{"compound": "Ba2ZnSi2O7", "space_group": "C2/c", "system": "S-for-O substitution (site 4 of 4), 1 in 14", "method": "DD-PBE0", "calculated largest Eg near the Fermi energy [eV]": 6.689, "calculated ε(lowest unoccupied) − ε(highest occupied) [eV]": 6.689}
{"compound": "Sr3Zn3Ga", "space_group": "P-1", "system": "(110) surface, 8.4 Å film", "method": "rev-vdW-DF2", "remark": "doubtful: it includes the strain energy of another functional's geometry", "γ_surf [J/m²]": 0.76}
{"compound": "B2 PtAl", "space_group": "Pm-3m", "method": "rVV10", "average DOS within approximately ±0.4 eV of the Fermi level [states/eV per atom]": 0.354}
{"compound": "BaSbSe2F", "space_group": "P21/c", "system": "sheet, 2 layers", "method": "HSE06+D3", "calculated minimum direct energy gap [eV]": 2.043}
{"compound": "(110) La2PdAs surface", "space_group": "Cmcm", "system": "8.1 Å film", "method": "DFT-HSE06", "electron work function [eV]": 2.34}
{"compound": "HfCo2B2", "space_group": "I4/mmm", "method": "SevenNet-0 (machine-learned potential)", "VRH shear modulus G [GPa]": 78.47, "Young's modulus (Voigt–Reuss–Hill average) [GPa]": 214.5, "elastic tensor component C11 [GPa]": 315.1, "elastic tensor component C12 [GPa]": 224.6, "elastic tensor component C13 [GPa]": 231.4, "elastic tensor component C33 [GPa]": 442.5}
{"compound": "GeSi2C2Sn", "space_group": "P63mc", "system": "As-for-Sn substitution, 1 in 8", "method": "N12", "average DOS within approximately ±0.4 eV of the Fermi level [states/eV per atom]": 0.167}
{"compound": "BaSi2", "space_group": "P6/mmm", "system": "Rb substituting for Ba, 1 in 12", "method": "PBEsol+D3(BJ)+U", "average DOS within approximately ±0.4 eV of the Fermi level [states/eV per atom]": 0.529}
{"compound": "Ti3NbN", "space_group": "R-3m", "system": "W substituting for Nb, 1 in 7", "method": "DFT-r2SCAN", "average DOS within approximately ±0.4 eV of the Fermi level [states/eV per atom]": 0.590}
{"compound": "Ti2W", "space_group": "P21/m", "method": "DFT-HSE06", "remark": "doubtful: it includes the strain energy of another functional's geometry", "formation energy from the elements [eV per atom]": 0.07}
{"compound": "IrGeSe", "system": "(001)-oriented slab, about 14 Å thick (on the ordered crystal's own axes)", "method": "DFT-PBEsol", "cell length a [angstrom]": 6.100, "lattice constant b [angstrom]": 6.127, "average nearest-neighbour interatomic distance [angstrom]": 2.408, "out-of-plane distance between the outermost atoms [angstrom]": 12.77}
{"compound": "Y2Sc3AlN6", "space_group": "Pm", "system": "C-for-N substitution (site 1 of 6), 1 in 12", "method": "DFT-r2SCAN", "cell length a [angstrom]": 5.638, "lattice constant b [angstrom]": 3.250, "c lattice constant [angstrom]": 7.923, "average distance from the dopant site to its 6 nearest neighbors [angstrom]": 2.270, "relative change in mean atomic volume [%]": 1.065}
{"compound": "BaAl2Se2Te2", "space_group": "Cccm", "method": "DFT (LDA)", "electron effective mass m* [m0]": 0.36}
{"compound": "tantalum tetratelluride", "space_group": "P4/mcc", "method": "optB86b-vdW", "mean atomic volume [Å³/atom]": 29.5, "observed": "TaTe4 (P4cc): volume = 28.89 Å³/atom (diffraction)"}
{"compound": "TiVW", "space_group": "P4/nmm", "system": "(100) surface, 9.3 Å film", "method": "DFT-HSE06", "calculated E_gap [eV]": 0.00}
{"compound": "SnGe", "space_group": "P-1", "system": "neutral vacancy on the Sn sublattice (site 2 of 3), 24-atom cell", "method": "DFT-r2SCAN", "average DOS within approximately ±0.4 eV of the Fermi level [states/eV per atom]": 0.115}
{"compound": "NiCu5Al4", "space_group": "Cm", "system": "neutral vacancy on the Al sublattice (next to 2 Al, 8 Cu and 1 Ni), 30-atom cell", "method": "DFT-r2SCAN", "average DOS within approximately ±0.4 eV of the Fermi level [states/eV per atom]": 0.327}
{"compound": "Sr2Pd3AsP2", "space_group": "Immm", "system": "neutral vacancy on the Sr sublattice (next to 4 As, 2 P and 8 Pd), 32-atom cell", "method": "DFT-PBEsol", "average DOS within approximately ±0.4 eV of the Fermi level [states/eV per atom]": 0.430}
{"compound": "(11-20) Mg2Zn3SSe4 surface", "space_group": "R3m", "system": "6.0 Å film", "method": "DFT-PBEsol", "EA [eV]": 3.55}
{"compound": "CoPd6Sb", "space_group": "P4/mmm", "method": "DFT-r2SCAN", "cell length a [angstrom]": 3.952, "c lattice constant [angstrom]": 7.796, "calculated density [g/cm^3]": 11.17, "average nearest-neighbour interatomic distance [angstrom]": 2.732, "average distance between Pd and its 12 nearest neighbours [angstrom]": 2.782}
{"compound": "VSn2PtS8", "space_group": "Cm", "system": "nanosheet, 2 layers", "method": "DFT (LDA)", "maximum spin magnetic moment on a single atom [μ_B]": 0.991}
{"compound": "RhTeCl", "space_group": "C2/m", "system": "sheet, 2 layers", "method": "rVV10", "mh* (harmonic average over directions) [m0]": 2.342}
{"compound": "(010) LaPd8In2 surface", "space_group": "P-1", "system": "18.5 Å film", "method": "DFT-r2SCAN", "average nearest-neighbour interatomic distance [angstrom]": 2.754, "distance between the top and bottom atomic planes of the slab [angstrom]": 17.86, "minimum nearest-neighbour distance [angstrom]": 2.701}
{"compound": "AgCu2Al2", "space_group": "P4/mbm", "system": "neutral Al-on-Ag antisite defect, 40-atom cell", "method": "DFT-HSE06", "average DOS within approximately ±0.4 eV of the Fermi level [states/eV per atom]": 0.233}
{"compound": "3C-silicon carbide", "system": "Re-for-Si substitution, 1 in 27", "method": "BLYP", "remark": "doubtful: the moment doesn't fit the electron count, so bands are partly filled on this k-mesh", "net spin magnetisation per cell [μ_B]": 1.443, "maximum spin magnetic moment on a single atom [μ_B]": 0.988}
{"compound": "(100) Sr4Bi2O surface", "space_group": "I4mm", "system": "12.4 Å film", "method": "DFT (LDA)", "remark": "doubtful: it includes the strain energy of another functional's geometry", "γ_surf [J/m²]": 0.89}
{"compound": "CaYCu2Ga4", "space_group": "Amm2", "method": "DFT (LDA)", "average DOS within approximately ±0.2 eV of the Fermi level [states/eV per atom]": 0.316}
{"compound": "Ti3Nb3Al10", "space_group": "Cmmm", "system": "Zr-for-Nb substitution (next to 12 Al), 1 in 6", "method": "DFT-r2SCAN", "average DOS within approximately ±0.4 eV of the Fermi level [states/eV per atom]": 0.491}
{"compound": "bismuth monobromide", "space_group": "P-1", "system": "Sn-for-Bi substitution (site 1 of 4), 1 in 16", "method": "rVV10", "substitution energy [eV]": 0.16}
{"compound": "TaMn3", "space_group": "P3m1", "system": "neutral vacancy on the Ta sublattice (next to 12 Mn and 4 Ta), 36-atom cell", "method": "DFT-r2SCAN", "remark": "not the ground state; doubtful: the cells may be in different spin or electronic states, so their differences needn't come from the stated change", "average DOS within approximately ±0.4 eV of the Fermi level [states/eV per atom]": 0.859, "spin polarization ratio near the Fermi energy [%]": -15.68, "net spin magnetisation per cell [μ_B]": 30.78}
{"compound": "RbTaSBr4", "space_group": "C2", "system": "neutral Br vacancy (2-fold site), 28-atom cell", "method": "DFT-r2SCAN", "calculated largest Eg near the Fermi energy [eV]": 1.884, "calculated ε(lowest unoccupied) − ε(highest occupied) [eV]": 0.182}
{"compound": "Sc2HfZr4Ti", "space_group": "P4/mmm", "system": "neutral vacancy on the Sc sublattice (next to 4 Hf and 8 Zr), 32-atom cell", "method": "DFT-r2SCAN", "average outward displacement of the defect's nearest neighbors [angstrom]": 0.003, "displacement d_max of the most displaced host atom [angstrom]": 0.042}